DFT (PBE) predicts that ScAl$_3$O$_6$ in Cm, monoclinic (biaxial ε$_∥$ = +0.5%, (100) plane) (remark: doubtful) has an electron effective mass of 1.63 electron masses.
MACE-MPA-0 (machine-learned potential) gives SnGe$_6$Pb in Pm, monoclinic (biaxial ε$_∥$ = +2%, (100) plane) an energy relative to the unstrained cell of 6.460 meV/atom and a mean in-plane stress, positive in tension of 1.845 GPa.
DFT (PBEsol) predicts that Pt$_4$GeSi in P$\bar{6}$m2, hexagonal (in the unit cell of Co$_4$GeSi) has a mean distance to the nearest neighbour of 2.308 Å and a mean distance from the Pt site to its first shell of neighbours of 2.504 Å.
Experimentally, SrSi2 (I41/amd) has a formation enthalpy of -120.9 kJ/mol, or -0.4177 eV/atom (298 K, Knudsen effusion mass spectrometry and weight loss). DFT-LDA predicts that SrSi$_2$ (strontium disilicide) in R$\bar{3}$m, rhombohedral (remark: doubtful: it includes the strain energy of another functional's geometry) has a formation energy of -0.41 eV per atom.
DFT (PBEsol) gives ZrNbGe$_2$ in Immm, orthorhombic a formation energy of -0.48 eV per atom.
WC predicts that GaIn$_3$O$_6$ in R3, rhombohedral (in the unit cell of ScIn$_3$O$_6$) has a hole mass (harmonic mean over directions) of 1.642 m_e.
MACE-MPA-0 (machine-learned potential) predicts that Al$_2$InGa$_3$Sb$_6$ in P31m, trigonal (biaxial ε$_∥$ = +1.2%, (0001) plane) has a volume of 31.3 Å³ per atom.
GFN1-xTB (tight binding) predicts that InGa$_3$P$_3$Sb in Pmm2, orthorhombic (-1.2% [100] uniaxial strain) has a volume of 24.2 Å³ per atom.
DFT (PBE) predicts that CdZnSSe in Cm, monoclinic (biaxial ε$_∥$ = +1.5%, (010) plane) has a hole mass (harmonic mean over directions) of 0.286 m_e, an energy relative to the unstrained cell of 2.926 meV/atom and a mean in-plane stress, positive in tension of 1.396 GPa.
DFT (r2SCAN) gives Pt$_2$Ge in P6$_3$/mmc, hexagonal (pressurized to 20 GPa) a volume of 14.2 Å³ per atom.
mBJ gives Ti3SiO8 in C2/m a hole mass (harmonic mean over directions) of 2.311 m_e.
DFT (PBE) predicts that Co$_2$ZnAs in Fm$\bar{3}$m, cubic has a magnetic moment of 0.34 μB per atom.